Calculated properties

monoclinic calcium magnesium iron oxide Ca₄MgFe₈O₁₇ (C2, No. 5) | r²SCAN+U | volume per atom 11.8 Å^3/atom
tetragonal calcium dicarbide (CaC₂) (P4₂/mnm, No. 136) | r²SCAN | volume per atom 14.3 Å^3/atom [observed: CaC2 (P-1): volume 16.32 Å³/atom (diffraction)]
V3CrFe2 (P-3m1) | r²SCAN | volume per atom 12.8 Å^3/atom
monoclinic Fe₂Bi₃SbO₁₀ (P2₁, No. 4) | r²SCAN+U+rVV10 | volume per atom 12.7 Å^3/atom
monoclinic yttrium cobalt titanium nitride Y₂CoTi₂N₅ (Cm, No. 8) | r²SCAN | volume per atom 11.2 Å^3/atom
cubic Mn-Co-Al compound Mn₂CoAl (F-43m, No. 216) | r²SCAN | volume per atom 12.4 Å^3/atom
NiFe2Se3 (Pmmn) | r²SCAN+rVV10 | volume per atom 19.7 Å^3/atom
Ge2Te (R-3m) | r²SCAN+rVV10 | volume per atom 25.9 Å^3/atom
Fe2ScSbS5 (P21/m) | r²SCAN+rVV10 | volume per atom 20.4 Å^3/atom
hexagonal lithium platinum antimonide LiPtSb (P6₃/mmc, No. 194) | LDA | volume per atom 16.9 Å^3/atom
triclinic ReNaSiO₆ (P-1, No. 2) | r²SCAN+rVV10 | volume per atom 14.4 Å^3/atom
hexagonal Co-Rh compound Co₃Rh₅ (P-6m2, No. 187) | r²SCAN | volume per atom 12.9 Å^3/atom
monoclinic bismuth technetium oxide Bi₃TcO₇ (P2₁, No. 4) | r²SCAN | volume per atom 14.4 Å^3/atom
cubic Sr₂₇Se₂₀S₆ (Fm-3m, No. 225) | r²SCANh | volume per atom 30.7 Å^3/atom
BaCo2GeO6 (C2/m) | r²SCAN+U | volume per atom 13.0 Å^3/atom
Mn3TiN3 (P4/mmm) | r²SCAN | volume per atom 10.2 Å^3/atom